First-principles data

Formula	Symmetry	Case	Method	Remark	Top optical phonon [cm-1]	experiment
WVC2	R3m	-	MACE-MPA-0 (machine-learned potential)	without LO-TO splitting	589	-
AlB2-type VB₂	P6/mmm	+1.5% [112̄0] uniaxial strain	r2SCAN	without LO-TO splitting	926	-
hcp Y	P6₃/mmc	(0001) plane strained biaxially by +0.5%	r2SCAN	without LO-TO splitting	159	-
B2 CsCl	-	6 GPa	PBEsol	without LO-TO splitting	155	CsCl (Pm-3m): highest zone-centre phonon 101 cm⁻¹ (film, far-infrared transmission)
ZrSnO4	I41/amd	-	PBEsol	without LO-TO splitting	822	-
Ca₂Pd₂Cd	Immm	-	PBEsol	without LO-TO splitting	210	-
hexagonal close-packed Ag	-	1.5 GPa	SCC-DFTB (tight binding)	without LO-TO splitting	108	-
Tl₂CdCl₄	I4/mmm	-	vdW-DF2	without LO-TO splitting	233	-
Cu3Au-type NbIr₃	-	-	PET-MAD-S 1.6 (machine-learned potential)	without LO-TO splitting	175	-
alpha-Ta₂C	-	(0001) plane strained biaxially by -2.4%	PET-MAD-S 1.6 (machine-learned potential)	without LO-TO splitting	630	-
zinc-blende GaAs	F4̄3m	1 GPa	PBEsol	without LO-TO splitting	272	GaAs (F-43m) at ambient pressure: highest zone-centre phonon 269 cm⁻¹ (far-infrared ellipsometry)
TiNb₂N₃	P6̄m2	-	PBEsol	without LO-TO splitting	633	-
TiNbCu2	P-6m2	-	PBEsol	without LO-TO splitting	248	-
B2 PdCu	Pm-3m	-	PBEsol	without LO-TO splitting	223	-
CaAl2Si2-type BaCd2As2	P-3m1	-	PBEsol	without LO-TO splitting	165	-
Ga2InAs2Sb	I-4m2	-	optB88-vdW	without LO-TO splitting	234	-
ZrWN	P4/nmm	-	PET-MAD-S 1.6 (machine-learned potential)	without LO-TO splitting	425	-
SnSiO4	I41/a	-	PET-OMAD-S (machine-learned potential)	without LO-TO splitting	881	-
antifluorite Na₂Se	Fm3̄m	-1.5% [001] uniaxial strain	PBEsol	without LO-TO splitting	183	-
NaGe₃	Pm3̄m	-	PBEsol	without LO-TO splitting	230	-
Ruddlesden-Popper Sr₂TiO₄	I4/mmm	-0.5% [001] uniaxial strain	PBEsol	without LO-TO splitting	565	unstrained Sr2TiO4 (I4/mmm): highest zone-centre phonon 578 cm⁻¹ (powder, Raman)
CaB₆	Pm3̄m	-	PBE	without LO-TO splitting	1258	highest zone-centre phonon 1291 cm⁻¹ (13 K, Raman scattering)
Ba₂N	R3̄m	(0001) plane strained biaxially by +3%	optB88-vdW	without LO-TO splitting	302	-
SrPd2Si2	I4/mmm	-	PBEsol	without LO-TO splitting	314	-